Calculated properties

Ca1 Cu1 O2 [Cmmm, orthorhombic], +3% biaxial strain in the (010) plane | hybrid DFT (HSE06) | E<sub>strain</sub>: 17.98 meV atom⁻¹ | mean in-plane stress σ<sub>∥</sub> (positive = tensile): 7.784 GPa
Sc1 Se1 Y1 [P4/nmm, tetragonal] | DFT (r2SCAN) | C33: 139.0 GPa | C44: 55.82 GPa | isotropic Poisson ratio (VRH): 0.233 | longitudinal acoustic velocity (polycrystalline average): 5.155 km/s | isotropic aggregate V<sub>S</sub>: 3.042 km/s | Debye characteristic temperature from elastic data: 358.6 K
Pt7 W1 [Fm-3m, cubic] | PET-OMat-S (machine-learned potential) | bulk modulus K: 250 GPa
S1 Se2 Te3 Ti3 [P3m1, trigonal] | r2SCAN+rVV10 | mass density: 5.409 g/cc | average nearest-neighbor distance ⟨d<sub>NN</sub>⟩: 2.620 angstrom | a-axis length: 3.635 angstrom | lattice constant c: 19.22 angstrom | average distance from the Ti site to its first coordination shell: 2.610 angstrom
Co1 Cu1 Sr1 Zn1 [R3m, rhombohedral], on the lattice of SrPdCuZn | DFT (PBEsol) | bulk modulus K: 42 GPa
Be1 Mg4 S5 [R3m, rhombohedral] | DFT (r2SCAN) | mass density: 2.114 g/cc | average nearest-neighbor distance ⟨d<sub>NN</sub>⟩: 2.340 angstrom | a-axis length: 3.882 angstrom | lattice constant c: 48.11 angstrom | mean distance between the magnesium site and the 4 closest atoms: 2.420 angstrom
Ca2 Ge1 Mg1 N1 [P4/mmm, tetragonal] | SOGGA | density of states within about 0.2 eV of the Fermi energy: 0.481 states/eV per atom | shear modulus (VRH average): 48.06 GPa | E<sub>Hill</sub>: 116.2 GPa | C11: 123.2 GPa | C12: 17.19 GPa | C13: 46.91 GPa
Br5 Cl1 Ge1 Rb2 [I4mm, tetragonal], +2.4% biaxial strain in the (001) plane, other dimensions held | DFT (PBEsol) | effective mass of electrons: 0.37 mₑ
Al1 Pb1 Rh4 Sc2 [P4/mmm, tetragonal] | HSEsol | bulk modulus K: 183 GPa
ordered Cd<sub>0.8</sub>Hg<sub>0.2</sub>S<sub>0.8</sub>Te<sub>0.2</sub> [Cm, monoclinic], +1.6% biaxial strain in the (001) plane, other dimensions held | SevenNet-0+D3(BJ) (machine-learned potential) | E<sub>strain</sub>: 4.705 meV atom⁻¹ | mean in-plane stress σ<sub>∥</sub> (positive = tensile): 1.674 GPa
1T-PdSe2 [P-3m1], -2.4% uniaxial strain along [0001] | WC | calculated energy band gap: 0.00 eV; vs experiment: unstrained PdSe2 (layered pentagonal, Pbca): band gap = 0.5 eV (optical transmission and reflection)
MAX-phase Ti<sub>2</sub>GaC, -3% biaxial strain in the (11-20) plane | DFT (r2SCAN) | density of states within about 0.2 eV of the Fermi energy: 0.331 states/eV per atom | E<sub>strain</sub>: 28.01 meV atom⁻¹ | mean in-plane stress σ<sub>∥</sub> (positive = tensile): -11.35 GPa
C2 N5 Nb4 Ta3 [R3m, rhombohedral], at 8 GPa | TASK | density of states within about 0.4 eV of the Fermi energy: 0.339 states/eV per atom
Ge1 Mn7 [Fm-3m, cubic] | PET-OMat-S (machine-learned potential) | E<sub>form</sub>: -0.03 eV atom⁻¹
AlB2-type HfB<sub>2</sub>, +1% uniaxial strain along [0001] | AM05 | density of states within about 0.2 eV of the Fermi energy: 0.102 states/eV per atom | E<sub>strain</sub>: 1.277 meV atom⁻¹ | tension-positive uniaxial stress: 4.402 GPa
Co9 Cu1 Ti1 W1 [R3m, rhombohedral] | DFT (r2SCAN) (remark: doubtful) | magnetization M: 0.86 Bohr magnetons per atom